Simulation summary

2H-WTe2 [P63/mmc], sheet, 3 layers by LDA => calculated energy gap 0.92 eV; vs measured: WTe2 (1T'): band gap 0.06 eV (monolayer, film, epitaxial, approximate, spin-orbit gap, STS and ARPES)
Pt2SSe2Te [P3m1], neutral S-on-Se antisite (site 1 of 2), 24-atom cell by PBE+D3(BJ) => average outward relaxation of the first-neighbor shell around the defect -0.029 Å, maximum atomic displacement in the host lattice 0.081 Å
orthorhombic Ir2Se3 [Pbcn] by MACE-MPA-0 (machine-learned potential) => E_form -0.17 eV per atom
4H-SnSe2, two-dimensional structure, 1 layer by PBE+D3(BJ) => energy of cleavage 0.36 J m⁻²
Hf2RuNi [P4/mmm], (110) surface, 6.8 Å film by GGA-PBE => E_surf 1.81 J m⁻²
AgCu5Sn2 [Pmm2] by MS2 (remark: doubtful: it includes the strain energy of another functional's geometry) => E_form -0.02 eV per atom
tetragonal Co7Fe [P4/mmm], Au atom occupying a Co lattice site (site 2 of 4), 14.3% Au by GGA-PBE => electronic DOS in a window of about ±0.4 eV centered on the Fermi energy 1.157 states/eV per atom, spin polarisation near the Fermi level -62.88 %, net magnetic moment of the simulation cell (spin only) 12.27 μ_B, largest atomic spin magnetic moment 2.476 μ_B
NiFe [P4/nmm], (100) surface, 5.0 Å film by GGA-PBE => average nearest-neighbor distance 2.419 Å, distance between the top and bottom atomic planes of the slab 3.584 Å, shortest interatomic distance 2.407 Å
orthorhombic Mo2STe3 [Pmc21], two-dimensional structure, 2 layers by rev-vdW-DF2 (remark: doubtful) => E_vac − E_VBM 4.55 eV
cubic In4Sb3As [P-43m] by GGA-PBE => cell volume per atom 35.1 Å^3/atom
orthorhombic Zn2MgO3 [Immm], (001) surface, 9.0 Å film by GGA-PBEsol => conduction band minimum below the vacuum level 5.03 eV
orthorhombic Ni5CoPt2 [Immm] by MACE-MPA-0 (machine-learned potential) => bulk modulus B_0 219 GPa
L12 Co3Ti, (111) surface, 8.2 Å film by GGA-PBEsol => average nearest-neighbor distance 2.455 Å, distance between the top and bottom atomic planes of the slab 6.164 Å, shortest interatomic distance 2.441 Å
CuAu-ordered GaInSb2 by PBE+D3(BJ) => bulk modulus B_0 45 GPa
monoclinic SnSi5C6 [Pm] by GGA-PBEsol => lattice constant a 5.481 Å, b-axis length 3.158 Å, lattice constant c 7.752 Å
monoclinic HfSi2N4 [Cc] by GGA-PBE => max. Γ phonon freq. (computed cell) 994.1 cm^-1
rhombohedral NbNaO3 [R3c], Hf atom occupying a Nb lattice site, 1 in 6 by GGA-PBEsol => calculated widest DOS gap near the Fermi level E_F 2.663 eV, calculated E_LUMO − E_HOMO 0.000 eV; vs measured: undoped NbNaO3 (Pbcm): band gap 3.4 eV (approximate typical value)
Ti, slab model of the (11-20) surface, about 7 Å thick by GGA-PBEsol (remark: doubtful) => electronic DOS in a window of about ±0.2 eV centered on the Fermi energy 1.086 states/eV per atom
W3Ru3AlSi2 [P-62m] by PET-OMat-S (machine-learned potential) => bulk modulus B_0 236 GPa
trigonal ZnMgSSe [P3m1], (11-20) surface, 8.0 Å film by HSE06@PBE => calculated minimum vertical band gap 3.629 eV
trigonal WSSe [P-3m1], two-dimensional structure, 2 layers by GGA-PBE => E_vac − E_VBM 4.44 eV
orthorhombic CuCa2O3 [Immm], (001) surface, 12.0 Å film by LDA => calculated energy gap 0.00 eV; vs measured: bulk CuCa2O3 (Immm): band gap 1.7 eV (electron spectroscopy)
PdSn [Pnma] by rev-vdW-DF2 => cell volume per atom 20.4 Å^3/atom; vs measured: volume 18.74 Å³/atom (diffraction)
cubic RbCsSb2O6 [Fm-3m], Ba atom occupying a Rb lattice site, 1 in 4 by GGA-PBEsol => energy of substitution -4.93 eV
trigonal Al6Zr10O [P-31m], neutral missing Al atom, 34-atom cell, from the pure elements by MACE-MPA-0 (machine-learned potential) => E_f 2.19 eV
tetragonal TiHfSr2O6 [I4/m], (100) surface, 5.6 Å film by GGA-PBEsol => E_surf 1.05 J m⁻²
GaSe, two-dimensional structure by PBE+D3(BJ) => conduction band minimum below the vacuum level 3.98 eV
rhombohedral HgMgS2 [R3m], neutral missing S atom (next to 3 Hg and 1 Mg), 28-atom cell by GGA-PBE => average outward relaxation of the first-neighbor shell around the defect -0.317 Å, maximum atomic displacement in the host lattice 0.633 Å
HgSr, slab model of the (110) surface, about 8 Å thick, with Lu for the outermost Sr by GGA-PBE => average nearest-neighbor distance 3.245 Å, z_max − z_min of the atomic positions 5.425 Å, nearest-neighbour separation between a substitutional atom and the host film 3.119 Å
rhombohedral Ge3Si3N8 [R3], C atom occupying a N lattice site (next to 2 Ge and 1 Si), 1 in 16 by GGA-PBEsol => lattice constant a 9.410 Å, lattice constant c 5.797 Å, average of the 3 shortest interatomic distances from the doping site 1.863 Å, volume change per atom 1.076 %
1T-TaS2, two-dimensional structure, 5 layers by r²SCAN => work function φ 5.13 eV; vs measured: TaS2 (P-3m1): work function 5.2 eV
hexagonal MoWN2 [P63/mmc], P atom occupying a N lattice site, 1 in 16 by GGA-PBEsol => energy of substitution 2.13 eV